- La1 Mg1 Ni2(012) (Pnma), spin-unpolarized: r²SCAN specific surface energy 0.98 J/m^2
- Ga1 Ge3 Sr3(001) (Imm2): r²SCAN (remark: on the first side of (001), O next to Sr, H to Ge and Sr) Ea(H2O* dissociation, r2SCAN) 0.15 eV, energy of the H2O dissociation transition state with the r2SCAN functional -0.653 eV, r2SCAN dissociative adsorption energy of H2O (adjacent fragments) -1.54 eV
- Cu1 Ga2 Zr1 (P4/mmm): r²SCAN bulk modulus K 121 GPa
- Ni5 P2 Sr1(121) (Immm): r²SCAN E_vac − EF 3.72 eV
- B2 Cl1 La1 O4 (P-1): r²SCAN+rVV10 magnetization M 0.00 μ_B/atom
- ScPdPt6 (P4/mmm), interstitial B: r²SCAN E_bind (single B interstitial) 0.73 eV, relaxation volume Ω_rel of an interstitial boron atom 10.2 Å^3, change in total cell magnetisation on addition of one boron atom 0.00 μB
- Ge1 Se3 Si1 (C2/m): HSE06 calculated minimum direct energy gap 1.59 eV
- Co5O8 (F-43m), (100) surface: r²SCAN specific surface energy 0.93 J/m^2
- MnAlF5 (Cmcm): r²SCAN+U mean atomic volume 12.1 Å³ per atom [measured: volume 12.03 Å³/atom (diffraction)]
- BaMg15Cd8Te8Se16 (P1): HSEsol mean atomic volume 29.0 Å³ per atom
- orthorhombic SrSnO3 (Pnma), ion: Cu, by: interstitial, directions: 1: a search for hops corrected in HSE06 (with a learned potential, which alone relaxed some or all structures) copper interstitial migration energy along the most favorable pathway (HSE06) 0.91 eV
- Al7 Cu2 Y3 (R-3m): r²SCAN surface energy of the most stable facet and termination 1.35 J/m^2
- Co2 Mn1 Se4 (C2/m): r²SCAN+rVV10 E_f -0.48 eV atom⁻¹
- Au1 Cu1 Sn1(10-10) (P6_3/mmc): r²SCAN (remark: perhaps lowered by a distortion) specific surface energy 0.02 J/m^2
- Ca1 Ge1 O5 Zr1 (P-1): r²SCAN density ρ 4.43 g/cm^3, decomposition energy (negative if stable) 10 meV per atom, cohesion energy 6.21 eV atom⁻¹
- Ba1 O6 Ru1 Te1 (P312): r²SCAN (remark: the magnetic order is undecided) magnetization M 0.00 μ_B/atom